crystal; space group; system; functional; remark; VBM depth below vacuum [eV]; experiment
α-GeSe; Pnma; 2D slab, 4 layers; LDA; -; 4.94; GeSe (orthorhombic (GeS-type, Pnma)): ionisation energy 5.47 eV (photoemission)
alpha-cristobalite SiO2; P4_12_12; (100) surface plane, 10.1 Å film; HSE06; -; 8.16; SiO2 (amorphous): ionisation energy 9.4 eV
GaGeTe; R-3m; sheet, 1 layer; PBE+D2; -; 5.01; -
WMoS3Se; Cm; 2D slab, 1 layer; HSE06@PBE; doubtful; 6.03; -